{"formula": "lonsdaleite germanium", "case": "(0001)-plane biaxial strain: +3.6%", "xc": "Tersoff (force field)", "strain energy Es [meV/atom]": 31.20, "mean in-plane normal stress in the tension-positive convention [GPa]": 5.753}
{"formula": "PWO", "sg": "I41/amd", "xc": "GGA-PBE", "bulk elastic modulus [GPa]": 61, "observed": "PbWO4 (scheelite, I41/a): bulk modulus = 64 GPa (298 K, isothermal, K' fixed at 4, high-pressure X-ray diffraction)"}
{"formula": "AlCr4CuTe8", "sg": "F-43m", "case": "uniaxial [110] strain of -1.2%", "xc": "GGA-PBE", "calculated VBM–CBM gap [eV]": 0.00}
{"formula": "AlTiGeN", "sg": "P-6m2", "case": "at 1.5 GPa", "xc": "rev-vdW-DF2", "volume per atom [Å³ per atom]": 15.9}
{"formula": "Cd3SeTe2", "sg": "P-3m1", "xc": "GGA-PBE", "electronic DOS in a window of about ±0.2 eV centered on the Fermi energy [states/eV per atom]": 0.352}
{"formula": "yttrium orthoaluminate", "sg": "R-3c", "xc": "GGA-PBE", "remark": "doubtful", "total-energy difference E − E_Pm-3m [meV/atom]": -104.0}
{"formula": "ReWS4", "case": "ultrathin sheet", "xc": "r2SCAN meta-GGA", "remark": "doubtful: it includes the strain energy of another functional's geometry", "formation energy per atom [eV per atom]": -0.60}
{"formula": "InMo3Te3", "sg": "P63/m", "case": "uniaxial [11-20] strain of +1%", "xc": "HSE06 hybrid DFT", "calculated VBM–CBM gap [eV]": 0.00, "observed": "unstrained InMo3Te3 (P63/m): band gap = 0 eV (a metal, no gap)"}
{"formula": "Co6Sr4O13", "sg": "Fmm2", "xc": "PBE+U", "formation energy per atom [eV per atom]": -1.93}
{"formula": "orthorhombic calcium chloride", "sg": "Pnnm", "case": "(100)-plane biaxial strain: -1%", "xc": "MACE-MPA-0 (machine-learned potential)", "volume per atom [Å³ per atom]": 29.1, "observed": "unstrained CaCl2 (Pnnm): volume = 28.09 Å³/atom (diffraction)"}
{"formula": "Ti2PbSrO6", "sg": "P4/mmm", "case": "at 12 GPa", "xc": "r2SCAN meta-GGA", "directionally averaged hole effective mass (harmonic mean) [m0]": 0.823}
{"formula": "MnP-type tungsten phosphide", "xc": "MACE-MPA-0 (machine-learned potential)", "volume per atom [Å³ per atom]": 14.6, "observed": "volume = 14.39 Å³/atom (diffraction)"}